1. cubic spinel CuCr2O4, (111) plane strained biaxially by -0.75%: GGA-PBE largest spin moment on one atom 2.635 μB, energy relative to the unstrained cell 1.120 meV/atom, mean in-plane stress, positive in tension -2.049 GPa; vs measured: unstrained CuCr2O4 (Fddd): ordered moment 2.61 μB (for Cr, 2 K, neutron powder diffraction)
2. Ca2Ni4Ag3 (space group Cmcm): GGA-PBE largest spin moment on one atom 0.200 μB
3. Sc2BiFeO6 (space group Cm): PBE+U largest spin moment on one atom 3.753 μB
4. α-Fe2O3, (0001) plane strained biaxially by +4.5%: LDA+U (remark: doubtful: the run may have ended in a false, metastable or unconverged electronic or spin state) largest spin moment on one atom 4.127 μB; vs measured: unstrained Fe2O3 (α, corundum, R-3c): ordered moment 5 μB (for Fe)
5. NiZn2V6O18 (space group P-1): PBE+U largest spin moment on one atom 1.770 μB
6. VPtSSe3 (space group P3m1): HSE06 (remark: doubtful: the run may have ended in a false, metastable or unconverged electronic or spin state) largest spin moment on one atom 1.304 μB
7. Mn3Co6In2Sb (space group P-3m1): GGA-PBE largest spin moment on one atom 3.093 μB
8. FeNiCl4 (space group C2/m), +0.8% uniaxial strain along [010]: rev-vdW-DF2 largest spin moment on one atom 3.545 μB, energy relative to the unstrained cell 0.175 meV/atom, uniaxial stress, positive in tension 0.558 GPa
9. Ba4MnCoO6 (space group Cc): PBE+U largest spin moment on one atom 4.430 μB
10. Rb6CoGe2O8 (space group P-1): PBE+U largest spin moment on one atom 2.660 μB
11. LiCo3O6 (space group C2/m), (001) plane strained biaxially by -1%: vdW-DF-C09 largest spin moment on one atom 0.534 μB, energy relative to the unstrained cell 2.519 meV/atom, mean in-plane stress, positive in tension -4.253 GPa
12. SrPbCrNbO6 (space group F-43m), (001) plane strained biaxially by -2.25%: r²SCAN largest spin moment on one atom 2.739 μB
13. KNa6VO6 (space group R-3m): PBE+U largest spin moment on one atom 0.000 μB
14. TiNiSn (space group F-43m), in the unit cell of HfNiSn: GGA-PBEsol largest spin moment on one atom 0.000 μB
15. Hf9Co2As4 (space group P4/mbm): GGA-PBE largest spin moment on one atom 0.000 μB
16. CdMnTe2 (space group P3m1), P = 1.5 GPa: GGA-PBE largest spin moment on one atom 4.146 μB
17. HfNi12Ga3 (space group P4/mmm), (001) plane strained biaxially by -1%: LDA largest spin moment on one atom 0.013 μB, energy relative to the unstrained cell 1.670 meV/atom, mean in-plane stress, positive in tension -2.247 GPa
18. Ca2VNi3O8 (space group P2/c): r²SCAN largest spin moment on one atom 1.590 μB
19. CoTiO3 (space group R-3): PBE+U largest spin moment on one atom 2.710 μB; vs measured: ordered moment 3.08 μB (ilmenite, for Co, 1.5 K, neutron powder diffraction)
20. AgInV2O6 (space group P4/mmm): GGA-PBE (remark: doubtful) largest spin moment on one atom 0.409 μB
21. MoV3O8 (space group C2/m): r²SCAN (remark: doubtful: two programs disagree under PBEsol) largest spin moment on one atom 1.511 μB
22. cubic K2ReBr6 (space group Fm-3m), +2% biaxial strain in the (111) plane, other dimensions held: HSE06@PBE (remark: not the ground state) largest spin moment on one atom 2.214 μB
23. MgLa2CrO6 (space group P-1): PBE+U largest spin moment on one atom 2.040 μB
24. CoPd4Ga2 (space group Pnma): GGA-PBE largest spin moment on one atom 1.500 μB
25. Sr2FePtO6 (space group P4/mmm): HSEsol largest spin moment on one atom 3.792 μB
26. Na8Cu3Mn2O10 (space group Cm): r²SCAN largest spin moment on one atom 3.640 μB
27. Na3MnTlIn (space group C2221): GGA-PBE largest spin moment on one atom 3.800 μB
28. Co2Si (space group Fm-3m), FM spin arrangement: r²SCAN largest spin moment on one atom 0.591 μB
29. NiO (space group R-3m): GGA-PBEsol largest spin moment on one atom 1.266 μB; vs measured: ordered moment 1.8 μB (NaCl type, rhombohedrally distorted, for Ni)
30. Ca3ZnMnO6 (space group R-3c): r²SCAN largest spin moment on one atom 2.830 μB; vs measured: ordered moment 2.36 μB (for Mn, at 5 K, by neutron diffraction, on a powder)
31. VAlO3 (space group Pnma): GGA-PBEsol largest spin moment on one atom 1.528 μB, energy relative to the R32 structure 96.73 meV/atom
32. rutile MoO2 (space group P42/mnm): GGA-PBE (remark: doubtful) largest spin moment on one atom 1.810 μB